Calculated properties

formula; symmetry; theory; remark; formation energy per atom [eV per atom]; observed
rhombohedral AlCrMnVO₆; R3; PBE; -; -2.16; -
rhombohedral InSbSe₃; R3m; PET-MAD-S 1.6+D3(BJ) (machine-learned potential); -; -0.49; -
monoclinic Mg₆SeSTe₄; C2/m; PBE; doubtful: it includes the strain energy of another functional's geometry; -0.95; -
triclinic ordered Hf₀.₅Zr₀.₅Br₁.₅Cl₂.₅; P1; PBE+D3(BJ); -; -1.82; -
CrNbSe4; Pmn21; rev-vdW-DF2; -; -0.64; -
CdZnGeO4; Pmc21; MACE-MPA-0 (machine-learned potential); -; -1.51; -
Fe5Co4Ni; P4/mmm; PET-OMat-S (machine-learned potential); -; -0.03; -
hexagonal titanium monoselenide; P6₃/mmc; PET-OMat-S (machine-learned potential); -; -1.09; TiSe (phase not stated): formation enthalpy = -222 kJ/mol (298.15 K, provisional value, uncertainty 42 kJ/mol, phase homogeneity range uncertain, calorimetry)
monoclinic ordered Sn₀.₂₅Si₀.₇₅; C2/m; LDA; doubtful: it includes the strain energy of another functional's geometry; 0.09; -
monoclinic sodium niobate; C2/c; SCAN; doubtful: it includes the strain energy of another functional's geometry; -2.62; NaNbO3 (orthorhombic perovskite, Pbcm): formation enthalpy = -1299 kJ/mol, or -2.692 eV/atom (powder, 298 K, oxide melt solution calorimetry with thermochemical cycle)
tetragonal ordered Cs₀.₂₅Rb₀.₇₅Br₀.₅I₀.₅; I4mm; revPBE; -; -1.61; -
monoclinic ordered Mg₀.₂₅Cd₀.₂₅Zn₀.₅Se₀.₂₅Te₀.₇₅; Pm; LDA; doubtful: it includes the strain energy of another functional's geometry; -0.51; -
monoclinic HfO2; P21/c; PBEsol; -; -3.63; formation enthalpy = -1117.6 kJ/mol, or -3.861 eV/atom (monoclinic, 298 K, combustion calorimetry)
orthorhombic AgCa; Cmcm; PBEsol; -; -0.31; formation enthalpy = -56 kJ/mol, or -0.29 eV per atom (by solution calorimetry)
monoclinic ordered BeCd₀.₅Zn₀.₅Te₁.₅Se₀.₅; Cm; revPBE+D3; -; -0.32; -
trigonal Ga₃In₂AlAs₆; P31m; PBE+D3(BJ); -; -0.26; -